Computed values

Formula & Symmetry & System & Theory & Remark & Result & experiment \\
\hline
Tm2O2Se & P-3m1 & - & EV93 & - & net magnetic moment μ 0.8 μB per atom & - \\
AlB2-type VB2 & P6/mmm & -2.4% biaxial strain in the (0001) plane & GGA-PBEsol & - & lowest optical phonon frequency at Γ (imaginary shown as negative) 507.7 1/cm & - \\
URh2Si2 & I4/mmm & +3.6% biaxial strain in the (110) plane & HSEsol & - & density of states within about 0.4 eV of the Fermi energy 0.308 states/eV per atom; highest spin magnetic moment among all atomic sites 2.203 μ_B & unstrained URh2Si2 (I4/mmm): ordered moment = 1.96 μB (powder, for U, 4.2 K, neutron diffraction) \\
Zn7BeSe7Te & P3m1 & - & PET-OMAD-S (machine-learned potential) & - & lowest optical phonon frequency at Γ (imaginary shown as negative) 24.88 1/cm & - \\
Mo & Fd$\bar{3}$m & - & HSE12 & - & density of states within about 0.2 eV of the Fermi energy 0.661 states/eV per atom & - \\
WV2S4Se2 & P3m1 & - & r2SCAN+D3(BJ) & - & cell volume per atom 19 Å^3/atom & - \\
SnMgSSe & - & 2D form, ε$_{biax}$ = +1.5% in plane & GGA-PBEsol & - & calculated min. direct gap 1.573 eV & - \\
BiPSe$_3$ & P2$_1$/m & keeping the BiAsSe$_3$ lattice & PBE0 & - & calculated min. direct gap 1.586 eV & - \\
Ta & Im-3m & - & GGA-PBEsol & - & density of states within about 0.2 eV of the Fermi energy 1.331 states/eV per atom; average electron speed at the Fermi level 6.061 10⁵ m/s & - \\
MnRh$_2$In & P4/mmm & - & WC & - & net magnetic moment μ 1.1 μB per atom & - \\
Au4In3Sn3Sb2 & R3m & +1% biaxial strain in the (0001) plane, other dimensions held & r2SCAN+SOC & - & density of states within about 0.4 eV of the Fermi energy 0.414 states/eV per atom & - \\
Sr$_2$Sc$_2$O$_5$ & P4/mmm & -3% uniaxial deformation along [100], cell otherwise fixed & DFT-LDA & - & calculated min. direct gap 1.994 eV & - \\
KInCl$_3$ & R3 & - & evGW0@r2SCAN & - & calculated band gap 4.9 eV & - \\
Mg$_2$Ni$_2$Al & Immm & under +6.75% shear between [001] and [100] & BEEF-vdW & - & density of states within about 0.2 eV of the Fermi energy 0.447 states/eV per atom; strain energy per atom 9.026 meV per atom; shearing stress (τ) 2.787 GPa & - \\
Pb$_2$HfZrO$_6$ & Fm$\bar{3}$m & - & r2SCAN meta-GGA & - & effective mass of electrons 0.29 m_0 & - \\
ZrSi7C3Ge5 & R3m & - & PET-MAD-S 1.6 (machine-learned potential) & - & c$_{11}$ 154.8 GPa; c$_{12}$ 69.33 GPa; c$_{13}$ 59.70 GPa; c$_{33}$ 225.3 GPa; c$_{44}$ -70.05 GPa & - \\
CuAl$_3$As$_2$Te$_2$ & P$\bar{4}$m2 & - & GGA-PBEsol & - & bulk elastic modulus 65 GPa & - \\
TlRbK$_2$Cl$_4$ & P2/m & - & r2SCAN meta-GGA & - & formation enthalpy -2.0 eV atom⁻¹ & - \\
PtNi$_3$Si$_4$ & Cmc2$_1$ & - & r2SCAN meta-GGA & - & maximum distance from Pt to its first-shell neighbors 2.784 angstrom & - \\
CsCl-type YSb & - & - & vdW-DF-cx & - & formation enthalpy -0.9 eV atom⁻¹ & YSb (Fm-3m): formation enthalpy = -1.292 eV/atom (powder, high-temperature direct synthesis calorimetry) \\
RhNiAgAl3 & Amm2 & - & r2SCAN meta-GGA & - & formation enthalpy -0.6 eV atom⁻¹ & - \\
SrY$_2$S$_3$ & P$\bar{3}$m1 & P3m1 ordering, 17% unlike pairs & HSE06 hybrid DFT & doubtful: it includes the strain energy of another functional's geometry & formation enthalpy -2.2 eV atom⁻¹ & - \\
RaAs2O6 & P-31m & - & HSE06 hybrid DFT & - & formation enthalpy -1.8 eV atom⁻¹ & - \\
BaSrPb$_2$Se$_4$ & P2/m & - & SOGGA & - & Debye temperature from elastic wave velocities 210.6 K & - \\